Simulation summary

With LDA, we obtain for As1 Co1 Cr1 [#189] (remark: not the ground state) a density of states within about 0.2 eV of the Fermi level of 1.185 states/eV per atom, a spin polarisation near the Fermi level of 19.41 % and a largest spin moment on one atom of 2.570 μB.

Calculations on ordered TiSi$_{0.5}$Ge$_{0.5}$ [#12] with PBE yield a lowest optical phonon at the zone centre (negative if imaginary) of 74.24 cm⁻¹.

With PBEsol, we obtain for As1 Co1 [#36] a volume of 13.2 Å³ per atom. Experiment gives As1 Co1 (Cmcm) a volume of 13.43 Å³/atom (diffraction).

Calculations on Fe3 Mn1 [#12] (+1.5% uniaxial strain along [001]) with MEAM (force field) (remark: doubtful) yield an energy relative to the unstrained cell of 1.362 meV/atom and a uniaxial stress, positive in tension of 2.388 GPa.